Pd$_2$S$_3$ [R-3]
functional: PBEsol
average volume per atom: 18 Å³/atom

MgGa$_2$SSe$_3$ [P1]
functional: HSE06
average volume per atom: 25 Å³/atom

ordered In$_{0.5}$Ga$_{0.5}$BAs$_2$ [Cm]
functional: r²SCAN-L
average volume per atom: 19 Å³/atom

Ba2IrO4 [I4/mmm], +1% biaxial strain in the (001) plane
functional: HISS+SOC
average volume per atom: 15 Å³/atom

AgCdAlTe$_3$ [Cm], +0.8% biaxial strain in the (001) plane
functional: PET-MAD-S 1.6 (machine-learned potential)
average volume per atom: 32 Å³/atom

Fr$_2$AgCl$_6$ [Fm-3m], at 6 GPa
functional: r²SCAN
average volume per atom: 25 Å³/atom

ordered Cd$_{0.2}$Hg$_{0.8}$Se$_{0.2}$Te$_{0.8}$ [Imm2]
functional: PBEsol
average volume per atom: 33 Å³/atom

In$_4$Al$_2$P$_3$Sb$_2$As [R3], -1.5% biaxial strain in the (10-10) plane
functional: HSE06
average volume per atom: 26 Å³/atom

Ir2Co3Ag [P3m1]
functional: optB88-vdW
average volume per atom: 13 Å³/atom

HfNb$_2$P [Cmcm], at 15 GPa
functional: BEEF-vdW
average volume per atom: 16 Å³/atom

zinc-blende CdSe [F-43m]
functional: bond-order (force field)
average volume per atom: 28 Å³/atom
experiment: CdSe (P63mc): volume 28.05 Å³/atom (diffraction)

PbGeSi [P-3m1], +1.2% biaxial strain in the (0001) plane
functional: HSE06
average volume per atom: 27 Å³/atom